## L12 AgCu₃ (#221), Bᵢ center
r2SCAN meta-GGA results
binding energy of one added B atom: -0.78 eV
volume that one added B atom takes up: 8.5 Å³
change of the cell's net moment with one B atom added: 0.00 μB

## GaPtSr₂ (#160), (0001)-oriented surface
r2SCAN+rVV10 results
surface energy: 0.32 J/m²

## TiFe6Ge6 (P6/mmm), (0001) surface
r2SCAN meta-GGA results
work function: 5.09 eV

## scheelite-type GeO₄Zr
r2SCAN, harmonic results
lowest optical phonon at Γ (negative if imaginary) by r2SCAN: 169 cm⁻¹
highest phonon at Γ without the LO shift by r2SCAN: 794 cm⁻¹
lowest phonon among the waves that double the cell (negative if imaginary) by r2SCAN: 93 cm⁻¹
most imaginary phonon (negative, or 0 if there is none) by r2SCAN: 0 cm⁻¹
top of the phonon spectrum by r2SCAN: 834 cm⁻¹
mean phonon frequency by r2SCAN: 415 cm⁻¹
experiment: highest zone-centre phonon 802 cm⁻¹ (powder, Raman spectroscopy)

## Cs2MnF4 (I4/mmm)
r2SCAN+U results
bulk modulus: 38 GPa

## HfAu2Zn (Fm-3m), (331) surface
r2SCAN meta-GGA results
work function: 4.51 eV

## α-Mg₂O₄Si, O(Mg) center
r2SCAN, against HSE06's band edges results
defect's donor level, below the conduction-band bottom: 5.46 eV
defect's acceptor level, above the valence-band top: 1.81 eV
defect's deepest level, from the nearer band edge: 3.11 eV

## Mo₃P (#121)
r2SCAN meta-GGA results
energy of formation: -0.36 eV per atom

## La2MoO6 (I41/acd)
r2SCAN meta-GGA results
calculated least direct gap: 3.16 eV
experiment: optical gap 3.65 eV (at an unstated temperature, by reflection spectroscopy, on a powder)

## BaCsNbSe₄ (#11)
r2SCAN+rVV10 results
shear modulus: 7 GPa
Young's modulus: 17 GPa

## CdMgTe₂ (#115)
vdW-DF3-opt2 results
net moment: 0.00 μB per atom

## BaGdO₂ (#166), Siᵢ center
r2SCAN meta-GGA results
change of the cell's net moment with one Si atom added: 0.45 μB

## Be₈Ge₄P₁₆Si₃W (#82)
r2SCAN meta-GGA results
density: 3.37 g/cm³
energy above competing phases: 75 meV/atom
cohesive energy: 4.13 eV/atom

## CuNi₃O₆ (#65), V(O)⁰ center, O-rich conditions
r2SCAN meta-GGA results
defect formation energy: 1.59 eV

## Se₄Te₃Y₄ (#12)
r2SCAN+rVV10 results
bulk modulus: 51 GPa

## STi₃ (#63), treated as non-magnetic
r2SCAN meta-GGA results
volume: 15.0 Å³ per atom